Calculated properties

RS-DDH predicts that CuPt-type In₀.₅Al₀.₅P (at 3 GPa) has a calculated band gap of 1.92 eV. As measured, In0.5Al0.5P (alloy, F-43m) has a smallest direct gap of 2.61 eV (film, 6e+17 carriers per cm³, p-type cladding layer in laser structure, photoreflectance).

LDA gives ZrWN (space group Imma) (on the lattice of TiWN) a calculated band gap of 0.00 eV.

HISS predicts that D03 Fe₃Si (-2.4% uniaxial strain along [001], other dimensions held) has a calculated band gap of 0.00 eV. When unstrained Fe3Si (Fm-3m) is measured, the band gap is 0 eV (metallic, no gap).

HSE06 predicts that Sb₂GeS (space group I4̄2d) has a calculated band gap of 0.00 eV.

optB88-vdW predicts that ordered Hf₀.₅Ti₀.₅Ir₂Zn (space group P4/mmm) has a calculated band gap of 0.00 eV.

HSE06 gives L12 Ni₃Sn (-1.5% biaxial strain in the (001) plane) a calculated band gap of 0.00 eV. In experiments on unstrained Ni3Sn (P63/mmc), the band gap is 0 eV (metallic, no gap).

LDA gives Cu₂GeS₃ (space group Cmc2₁) a calculated band gap of 0.40 eV. Experimentally, Cu2GeS3 (Cc) has a band gap of 1.59 eV (exciton photoluminescence).

WC predicts that GaSb (+1.6% biaxial strain in the (111) plane) has a calculated band gap of 0.00 eV. In experiments on unstrained GaSb (sphalerite, F-43m), the band gap is 0.72 eV.